Simulation summary

According to DFT (PBEsol), Co$_{2}$YKO$_{6}$ in P4/mmm has a crystal density of 5.460 g/cm^3, a ⟨d$_{NN}$⟩ of 1.998 angstrom, a lattice parameter a of 5.397 angstrom, a c of 3.569 angstrom and a mean Y-site bond distance (CN = 8) of 2.453 angstrom. According to PBE+D3(BJ), ordered GaSe$_{0.5}$S$_{0.5}$ in P-6m2 (uniaxially strained by -1% along [1-100]) has a volume per atom of 23 A^3/atom. At the PBE+D3(BJ) level, Ga$_{4}$Tl$_{4}$SSe$_{7}$ in P3m1 shows a volume per atom of 27 A^3/atom. At the DFT (PBEsol) level, β-Ge$_{3}$N$_{4}$ (under biaxial strain of +2% in the (0001) plane) (remark: doubtful) shows a hole effective mass (harmonic mean over directions) of 2.748 m_e. At the r2SCAN meta-GGA level, NiIn4 in I4/mmm shows a volume per atom of 22 A^3/atom. At the DFT (PBE) level, AlIn$_{2}$PSb$_{2}$ in Cm shows a lattice parameter a of 14.61 angstrom, a lattice constant b of 4.404 angstrom, a c of 12.49 angstrom, a crystal density of 4.831 g/cm^3, a ⟨d$_{NN}$⟩ of 2.646 angstrom and a β (conventional cell) of 114.7 degrees. At the r2SCAN meta-GGA level, Co$_{2}$NiTe$_{4}$ in Fd-3m shows a volume per atom of 21 A^3/atom. At the DFT-LDA level, B2 ZrRu in Pm-3m (-1.2% biaxial strain in the (001) plane) (remark: without LO-TO splitting) shows a highest Γ-point phonon frequency of 202 1/cm. At the r2SCAN+rVV10 level, HfSi$_{3}$C$_{2}$Ge$_{2}$ in P3m1 shows a volume per atom of 15 A^3/atom. According to DFT (PBEsol), MgZnO2 in R3m has a m$_{e}$* of 0.24 m_e. According to DFT (PBEsol), SnPbSe$_{2}$ in R-3m has a crystal density of 7.379 g/cm^3, a ⟨d$_{NN}$⟩ of 2.992 angstrom, a lattice parameter a of 4.253 angstrom, a c of 20.86 angstrom and a mean Se-site bond distance (CN = 6) of 3.009 angstrom. At the DFT (PBE) level, CsO$_{3}$Cl in Pmn2$_{1}$ (remark: doubtful) shows a hole effective mass (harmonic mean over directions) of 6.589 m_e. Experiment gives Ta2Bi2SrO9 (I4/mmm) a volume of 13.85 Å³/atom (diffraction). At the PET-OMAD-S (machine-learned potential) level, paraelectric Ta$_{2}$Bi$_{2}$SrO$_{9}$ in I4/mmm shows a volume per atom of 13 A^3/atom. At the DFT (PBE) level, ZnIr$_{2}$Si$_{2}$ in P-3m1 (under biaxial strain of +0.5% in the (0001) plane) (remark: doubtful) shows a mean in-plane normal stress in the tension-positive convention of 0.366 GPa. At the DFT-LDA level, Ag2BiPO6 in R3 (+1.2% uniaxial strain along [0001]) shows a volume per atom of 12 A^3/atom. According to WC, rock-salt YSe in Fm-3m (+1.2% biaxial strain in the (001) plane) has a DOS near E$_{F}$ (about ±0.2 eV) of 0.528 states/eV per atom and an average electron speed at the Fermi level of 7.936 10⁵ m/s. According to DFT-LDA, Sr2MnO4 in I4/mmm (+3.38% shear strain between [100] and [001]) has a ⟨d$_{NN}$⟩ of 2.047 angstrom, a shortest bond length from O to its first coordination sphere of 1.855 angstrom and a maximum distance from O to its first-shell neighbors of 1.928 angstrom. At the DFT (PBEsol) level, LiC in Immm (-2.25% biaxial strain in the (100) plane, other dimensions held) shows a m$_{e}$* of 0.55 m_e. Measurements on Au (Fm-3m) find a shear modulus of 28.5 GPa (polycrystal, hard-drawn), a Young's modulus of 80 GPa, a C11 of 186 GPa (fcc, single crystal, 298 K) and a C12 of 169.7 GPa (single crystal, 0 K). According to LAK, Au has a DOS near E$_{F}$ (about ±0.2 eV) of 0.279 states/eV per atom, an average electron speed at the Fermi level of 14.31 10⁵ m/s, a modulus of rigidity (Hill average) of 11.69 GPa, a VRH Young's modulus of 33.76 GPa, a stiffness matrix element C11 of 110.2 GPa and a stiffness matrix element C12 of 95.73 GPa. According to DFT (PBEsol), ordered Pt$_{2}$Ge$_{1.5}$Si$_{1.5}$ in Pm (+2.25% shear, axes [100] and [001]) has a ⟨d$_{NN}$⟩ of 2.433 angstrom, a shortest bond length from Ge to its first coordination sphere of 2.410 angstrom and a maximum distance from Ge to its first-shell neighbors of 2.885 angstrom. At the MACE-MPA-0 (machine-learned potential) level, SrPbTiSnO6 in Pmm2 (remark: without LO-TO splitting) shows a highest Γ-point phonon frequency of 717 1/cm. According to DFT (PBEsol), Re$_{5}$Sr$_{5}$Si$_{6}$ in Cm has an average distance from the Re site to its first coordination shell of 2.619 angstrom. According to DFT-LDA, Y$_{2}$GeSiO$_{7}$ in Cm (uniaxially strained by -1.5% along [001]) (remark: doubtful) has a hole effective mass (harmonic mean over directions) of 2.460 m_e. At the HSE06@PBE level, SnC$_{3}$ in P-4m2 shows a computed minimum direct band gap of 1.472 eV. At the Stillinger-Weber (force field) level, ZnHgSSe in R3m (-3.6% strain along [0001], no Poisson relaxation) shows a lowest Γ-point phonon frequency excluding acoustic modes (imaginary reported as negative) of 75.03 1/cm. According to DFT-LDA, Ni$_{2}$Co in P-3m1 (+2.25% shear, axes [1-100] and [0001]) has a total magnetic moment per atom of 1.0 Bohr magnetons per atom. According to DFT (PBEsol), Nb$_{2}$CN in P4/mmm has a DOS near E$_{F}$ (about ±0.2 eV) of 0.429 states/eV per atom and an average electron speed at the Fermi level of 7.977 10⁵ m/s. At the DFT (PBEsol) level, AuAlMn2O6 in Pmm2 (at 5 GPa) shows a total magnetic moment per atom of 0.6 Bohr magnetons per atom. At the DFT-LDA level, CuAuO in Cmme (at 3 GPa) shows a computed minimum direct band gap of 0.205 eV. According to revPBE, ZnCd$_{2}$BeSe$_{4}$ in Pm (under biaxial strain of -0.75% in the (100) plane) has a volume per atom of 26 A^3/atom. At the DFT (PBEsol) level, Al$_{2}$Co$_{4}$NbTi in R-3m (remark: doubtful: it includes the strain energy of another functional's geometry) shows a heat of formation of -0.5 eV atom⁻¹. Measurements on ZnS (phase not stated) find an electronic permittivity of 5. At the DFT (PBE) level, 2H-ZnS shows a lowest Γ-point phonon frequency excluding acoustic modes (imaginary reported as negative) of 66.95 1/cm and a mean high-frequency relative permittivity of 5.846.